Computed values

Formula & Symmetry & Case & Functional & Result & lab value \\
\hline
zinc-blende CdS & F-43m, cubic & - & hybrid DFT (HSE06) & calculated E$_g$ (direct) 2.127 eV & band gap = 2.4 eV (zincblende, 300 K, direct) \\
Ba3Pt3Al2ZnIn3 & Cm & - & hybrid DFT (HSE06) & enthalpy of formation -0.71 eV/atom & - \\
CdO$_3$Sn & Cmcm, orthorhombic & in the unit cell of SrSnO$_3$ & hybrid DFT (HSE06) & calculated E$_g$ (direct) 1.839 eV & unstrained CdO3Sn (Pnma): band gap = 3.0 eV (powder) \\
Ag$_2$Co$_3$Ir & P2/m, monoclinic & - & DFT-PBEsol & net magnetization 0.95 μ_B/atom & - \\